Within PBEsol, cubic Pt6CuSb (space group Fm-3m, No. 225) is found to have an incompressibility of 239 GPa.

Within PBEsol, monoclinic ordered LiAlSe0.5S1.5 (space group C2, No. 5) is found to have a volume of 20.3 A^3/atom.

tetragonal BaLaCuSe4 (space group I4mm, No. 107) was studied in HSE06 (remark: without LO-TO splitting), where its highest Γ-point phonon frequency equals 193 cm⁻¹.

Experiment gives In (I4/mmm) a plasma energy of 10.9 eV (unrestricted Drude plus two-Lorentz fit). orthorhombic In (indium) (space group Cmcm, No. 63) was studied in optB88-vdW, where its density of states N(E) averaged over approximately EF ± 0.4 eV equals 0.479 states/eV per atom, its directionally averaged bare plasma frequency equals 9.066 eV and its orientationally averaged ρλ figure of merit equals 8.342 10⁻¹⁶ Ω m².